Calculated properties

According to PET-OMAD-S+D3(BJ) (machine-learned potential), rhombohedral InSbSe3 (space group R3m) has a volume of 24 Å³/atom. According to DFT (PBE), the (110) facet of zinc-blende ZnS (d_slab = 7.7 Å) has a CBM depth below vacuum of 3.7 eV. Experiment gives it an electron affinity of 3.8 eV ((110) face, photoemission ionisation energy minus band gap). At the DFT (PBE) level, monoclinic TiW2SnS8 (space group C2/m) shows a computed VBM–CBM gap of 0.0 eV. According to DFT (PBEsol), the (11-20) facet of rhombohedral PbMgSe2 (space group R-3m) (d_slab = 4.1 Å) has a γ_surf of 0.3 J m⁻². At the DFT (PBEsol) level, trigonal Li6TaNb2O6 (space group P-31m) shows a DOS within ~0.4 eV of EF of 0.183 states/eV per atom. At the DFT (PBE) level, Co3NiSi8 (space group Cmmm) shows a DOS within ~0.4 eV of EF of 0.282 states/eV per atom. At the DFT-LDA level, the (100) facet of orthorhombic MgAlB4 (space group Immm) (d_slab = 7.6 Å) shows a computed VBM–CBM gap of 0.0 eV. In the lab, bulk MgAlB4 (phase not stated) shows a band gap of 0 eV (a metal, no gap). At the BLYP level, a slab model of the (010) surface of TaMo (film thickness ~14 Å, {110}-oriented with respect to the parent cubic axes, W in place of the outermost Ta) shows a work function Φ of 4.2 eV. According to DFT-LDA, the (110) facet of tetragonal germanium diselenide (space group I-42d) (d_slab = 12.8 Å) has an ionization energy of 6.2 eV. According to r2SCAN meta-GGA, a neutral O vacancy (site 2 of 2) in Li2TaNbO6 (space group R3) (40-atom cell, from the pure elements) has an E_f of 6.6 eV. According to rev-vdW-DF2, a 2D sheet of monoclinic WMo3O12 (space group Cm) (1 layer thick) has a ΔHf of -2.1 eV/atom. At the r2SCAN meta-GGA level, ZrNb3C2N2 (space group P3m1) shows a DOS within ~0.2 eV of EF of 0.369 states/eV per atom. According to r2SCAN meta-GGA, monoclinic Cd2AlGa3Se8 (space group C2) has an electron effective mass of 0.18 m₀. According to HSE06+D3(BJ), cadmium replacing indium (Cd_In) in trigonal InGa3Se4 (space group P3m1) (1 out of 4) has a computed widest DOS gap near the Fermi level EF of 1.188 eV and a computed HOMO-LUMO gap of 0.000 eV. At the r²SCAN0 level, CdHg3SeSTe2 (space group Cm) (remark: doubtful: it includes the strain energy of another functional's geometry) shows an E_mix (ref. CdHg3Se2Te2 and CdHg3S2Te2, both Cmm2) of -6.765 meV atom⁻¹. According to MACE-MPA-0+D3(BJ) (machine-learned potential), orthorhombic MgTaVO6 (space group Amm2) has a bulk modulus B0 of 63 GPa.